First-principles data

1. triclinic In2AsSb in P1, neutral Sb vacancy (VSb) (site 2 of 2), supercell size: 32 atoms: AM05 calculated widest gap near the Fermi level 0.296 eV, calculated gap between filled and empty levels 0.000 eV [experiment: InAs0.50Sb0.50 (alloy, zinc blende, F-43m): band gap = 0.11 eV (film, 5 K, magneto-infrared transmission)]
2. Ca2AgCu3Sn4 in C222, Y substituting for Ca, 1 in 6: vdW-DF (remark: doubtful) density of states within about 0.4 eV of the Fermi level 0.377 states/eV per atom